DFT results

We ran rev-vdW-DF2 on a CdZn2S3(100) slab [Imm2] (5.8 Å thick layer) (remark: doubtful: it includes the strain energy of another functional's geometry) and found that its surface energy γ is 0.59 J/m^2. When Sb substituting for Nb in ScNbO4 [Pnc2] (1 in 8) is calculated with r²SCAN, the calculated widest band gap in the vicinity of the Fermi level is 3.728 eV and the calculated highest occupied to lowest unoccupied eigenvalue gap is 3.728 eV. Measurements on undoped ScNbO4 (monoclinic wolframite-type, P2/c) find a band gap of 4.8 eV (powder, UV-vis diffuse reflectance). When Ni2Cu2Al3 [R3m] is calculated with GGA-PBEsol, the bulk modulus K is 136 GPa. When an Au3Cu3Ga(0001) slab [P6_3/m] (11.2 Å thick layer) is calculated with vdW-DF3-opt1, the DOS near EF (about ±0.2 eV) is 0.344 states/eV per atom. We ran r²SCAN on a HgP2(100) slab [Pna2_1] (14.7 Å thick layer) and found that its electron affinity χ is 3.50 eV. We ran r²SCAN on substitutional silicon on the carbon site (SiC) (next to 4 Hf and 2 Nb) in Hf3NbC4 [Cmmm] (1 out of 16) and found that its lattice parameter a is 6.571 Å, its b is 9.276 Å, its unit-cell edge length c is 3.281 Å, its ⟨d⟩ from the doped site to its 6 NNs is 2.457 Å and its lattice volume change on a per-atom basis is 3.010 %. When the (010) surface of FeBi2F8 [C2/m] (7.3 Å film) is calculated with HSE, the maximum spin magnetic moment on a single atom is 3.574 μB. We ran HSE on Lu substituting for Bi (site 2 of 2) in BiTaO4 [P-1] (1 in 4) and found that its calculated widest band gap in the vicinity of the Fermi level is 4.329 eV and its calculated highest occupied to lowest unoccupied eigenvalue gap is 4.329 eV. Experiment gives undoped BiTaO4 (P-1) a band gap of 3.06 eV (powder, UV-vis diffuse reflectance). When a PdCuSn(001) slab [I4/mmm] (13.5 Å thick layer) is calculated with HSEsol, the electron work function is 4.71 eV. When Mg2AgInS4 [Fmm2] is calculated with r²SCAN, the photon energy at which the absorption coefficient reaches 10 μm⁻¹ is 3.347 eV, the reflectance at 589 nm is 17.54 %, the RI at 589 nm is 2.441, the extinction coefficient at 589 nm is 0.002, the RI at 193 nm is 2.639 and the extinction coefficient at 193 nm is 1.385. When substitutional scandium on the molybdenum site (ScMo) in Ba2NbMoO6 [Fm-3m] (1 out of 4) is calculated with r²SCAN, the lattice parameter a is 8.211 Å, the ⟨d⟩ from the doped site to its 6 NNs is 2.107 Å and the lattice volume change on a per-atom basis is 0.165 %. We ran PET-OMat-S (machine-learned potential) on a neutral silicon vacancy (VSi) in TaSiTe [P4/nmm] (24-atom host supercell, chemical potentials taken from the elemental phases) (remark: doubtful: it includes the strain energy of another functional's geometry) and found that its ΔEf is 2.30 eV. We ran GGA-PBEsol on Ba6Se5 [C2/m] and found that its atomic volume is 38.3 Å³ per atom. When a neutral germanium antisite on the nickel site (GeNi) in NiIn2GeO6 [R3] (supercell size: 40 atoms) is calculated with GGA-PBEsol, the net spin magnetic moment per cell is 6 μB and the maximum spin magnetic moment on a single atom is 1.547 μB. We ran HSE on substitutional silicon on the nitrogen site (SiN) in InAl2NAs2 [Cm] (1 out of 6) and found that its DOS near EF (about ±0.4 eV) is 0.123 states/eV per atom. When a sheet of ZrSn2S5Se [Cm] (1 layer) is calculated with HSE06+D3, the cleaving energy is 0.21 J/m^2. When MgRuNiAl [F-43m] is calculated with HSE, the calculated energy band gap is 0.00 eV. We ran r²SCAN on an Y3AuAl3Ge2(10-10) slab [P-62m] (12.1 Å thick layer) and found that its electron work function is 2.87 eV. When VRh3 [Pm-3m] is calculated with GGA-PBEsol, the DOS near EF (about ±0.4 eV) is 0.732 states/eV per atom. When substitutional bromine on the chlorine site (BrCl) in Ba3Tm2O5Cl2 [I4/mmm] (1 out of 4) is calculated with HISS, the calculated highest occupied to lowest unoccupied eigenvalue gap is 5.727 eV, the net spin magnetic moment per cell is 8 μB and the maximum spin magnetic moment on a single atom is 1.962 μB. We ran DFT-LDA on a Ca2Zn3Ge(110) slab [Pmc2_1] (3.8 Å thick layer) (remark: doubtful: it includes the strain energy of another functional's geometry) and found that its surface energy γ is 1.56 J/m^2. We ran HSE on a Sr2Bi2O2Te3(010) slab [C2/m] (8.5 Å thick layer) and found that its electron affinity χ is 3.09 eV. When Ti3Nb2C2N3 [I4/mmm] is calculated with r²SCAN, the DOS near EF (about ±0.4 eV) is 0.380 states/eV per atom. When a BaCo2Ga5(010) slab [Immm] (6.9 Å thick layer) is calculated with r²SCAN, the electron work function is 3.93 eV.